Computed values

| compound | symmetry | case | measured | functional | remark | magnetic moment [μB/atom] |
|---|---|---|---|---|---|---|
| CrPCl | P3m1 | nanosheet, 4 layers | - | rev-vdW-DF2 | - | 0.7 |
| MnS2 | Pa-3 | - | - | r2SCAN meta-GGA | - | 0.3 |
| AlFe2B2 (100) surface | Cmmm | 5.8 Å film | - | DFT (PBEsol) | - | 0.4 |
| MnRbSb (100) surface | P4/nmm | 11.5 Å film | - | DFT (PBEsol) | not the ground state | 1.3 |
| NbTa4C5 | - | film with its surfaces parallel to the (100) planes, about 9 Å thick ({211} on the underlying cubic axes), with Ti for the outermost Ta | - | r2SCAN meta-GGA | - | 0.1 |
| PdCo3 (100) surface | Imm2 | 3.9 Å film | - | DFT (PBEsol) | - | 1.5 |
| Co2Fe | - | film with its surfaces parallel to the (001) planes, about 8 Å thick ({0001} on the underlying hexagonal axes), with Ru for the outermost Fe | - | optB88-vdW | - | 1.4 |
| NiCoSi2 | - | film with its surfaces parallel to the (110) planes, about 9 Å thick ({110} on the underlying tetragonal axes), with Fe for the outermost Co | - | DFT (PBEsol) | - | 0.2 |
| FeMnGe2 (001) surface | P2_1 | 9.4 Å film | - | DFT (PBE) | - | 1.1 |
| ZnMnF2Cl2 (100) surface | Cmmm | 13.6 Å film | - | DFT (PBEsol) | - | 0.8 |
| FeCo | Imma | - | FeCo (CuZn type, Pm-3m): saturation moment per atom 2.35 μB (0 K, ordered state) | DFT (PBEsol) | - | 2.2 |
| FeMnGe4 | - | film with its surfaces parallel to the (100) planes, about 9 Å thick, with Sn for the outermost Ge | - | DFT (PBE) | - | 0.6 |
| CrNaSe2 (11-20) surface | R-3m | 7.4 Å film | - | DFT (PBEsol) | - | 0.8 |
| NiCu5 | - | (010) film, about 11 Å thick, with Fe for the outermost Cu | - | optB88-vdW | - | 1.0 |
| CrSiTe3 | R-3 | nanosheet, 3 layers | - | HSE06 hybrid DFT | - | 0.6 |
| RuMnO3 | R3c | - | - | DFT-LDA | - | 0.6 |
| fcc Ni | - | - | saturation moment per atom 0.616 μB (fcc, ground state, T = 0) | DFT (PBE) | - | 0.7 |
| CoMnP | Pnma | - | net moment 1.01 μB/atom (from the magnetisation) | r2SCAN meta-GGA | - | 1.0 |
| Ta2C | - | film with its surfaces parallel to the (10-10) planes, about 8 Å thick, with V for the outermost Ta | - | DFT (PBE) | - | 0.3 |
| CuRh | P-6m2 | - | - | DFT-LDA | doubtful | 0.1 |
| CoFe2Mn | P4mm | - | - | DFT (PBEsol) | - | 2.0 |
| Nb2WVO8 | Cmm2 | (010) surface, 3.4 Å film | - | revPBE | not the ground state | 0.2 |
| GeFe2O4 | Fd-3m | - | - | r2SCAN meta-GGA | - | 1.1 |
| VO2 | - | film with its surfaces parallel to the (100) planes, about 9 Å thick | - | PBE+U | - | 0.3 |
| FeNi | P-6m2 | - | Fe0.5Ni0.5 (alloy, Fm-3m): saturation moment per atom 1.69 μB (experimental value quoted from Swartzendruber et al.) | DFT (PBE) | - | 1.6 |
| FePd | P63/mmc | (10-10) surface, 4.6 Å film | - | DFT (PBE) | - | 1.7 |
| Al2CrMnO4Cl4 | Fmm2 | nanosheet, 1 layer | - | rVV10 | - | 0.6 |
| VTiO4 (100) surface | Cmmm | 6.4 Å film | - | DFT (PBE) | - | 0.2 |
| VTiSe2Te2 | Pm | nanosheet, 2 layers | - | DFT-LDA | - | 0.2 |
| Co3MgO4 (100) surface | C2/m | 9.5 Å film | - | DFT (PBEsol) | not the ground state | 1.1 |
| VSe2 | P-3m1 | - | - | PBE+D3(BJ) | - | 0.2 |
| Ni3Co6V2Ta | R-3m | - | - | DFT (PBEsol) | - | 0.2 |